## TaNb3N4 (P-6m2)
LAK results
density of states N(E) averaged over approximately EF ± 0.2 eV: 0.043 states/eV per atom

## BiKZn (P4/nmm)
SevenNet-0 (machine-learned potential) results
formation enthalpy: -0.30 eV per atom

## BiSb₅Se₉, ultrathin sheet, +0.8% in-plane uniaxial strain perpendicular to the shortest lattice vector
WC results
calculated lowest direct band-gap energy E_dir: 0.815 eV

## CuO₆Sn₂Zn (Cm)
MACE-MPA-0+D3(BJ) (machine-learned potential) results
remark: doubtful: it relaxed to a cell whose proportions differ from the given one's by over 8%
lowest zone-center optical phonon frequency (negative if imaginary): 88.98 cm^-1

## BiSbSe₂Te, ultrathin sheet, biaxially strained in plane by -1%
SCAN results
calculated lowest direct band-gap energy E_dir: 1.235 eV

## Ag2SeBr6 (Fm-3m)
r²SCAN results
lowest zone-center optical phonon frequency (negative if imaginary): -81.91 cm^-1

## Fe3PbSeO8 (Fdd2)
r²SCAN results
maximum local spin moment: 3.970 μ_B

## spinel CdIn₂O₄, (110)-plane biaxial strain: +0.75%
GGA-PBE results
remark: doubtful
harmonic mean of the directional hole effective masses: 1.696 m₀

## purple plague (Al₂Au) (Fm-3m), +1% uniaxial strain parallel to [111]
optB88-vdW results
lowest zone-center optical phonon frequency (negative if imaginary): 206.9 cm^-1

## C₃Si₂ (I-4m2), +2.4% uniaxial strain parallel to [001]
GGA-PBEsol results
calculated lowest direct band-gap energy E_dir: 1.559 eV

## cristobalite-type BO₄P
rSCAN results
volume: 10.5 Å^3/atom
measured: volume = 10.38 Å³/atom (diffraction)

## CsCl-type SiRu (Pm-3m)
revTPSS results
formation enthalpy: -0.78 eV per atom
measured: SiRu (phase not stated): formation enthalpy = -67 kJ/mol (298 K)

## CdO₃Sn (C2/m), (100)-plane biaxial strain: +0.8%
GGA-PBEsol results
calculated lowest direct band-gap energy E_dir: 0.791 eV
measured: unstrained CdO3Sn (Pnma): band gap = 3.0 eV (powder)

## AlAs₂Ga (Cm), (100)-plane biaxial strain: +0.8%
PET-MAD-S 1.6 (machine-learned potential) results
strain energy per atom: 1.458 meV/atom
average in-plane stress (tensile positive): 1.246 GPa

## As₂Nb₃P₂Ta (Cm), (001)-plane biaxial strain: +1%
GGA-PBEsol results
longest P bond length in the first coordination shell: 2.553 Å
εzz (z normal to the (001) plane): -0.823 %

## CsRbLu2Se4 (P-1), P-1 order
SevenNet-l3i5 (machine-learned potential) results
formation enthalpy: -1.71 eV per atom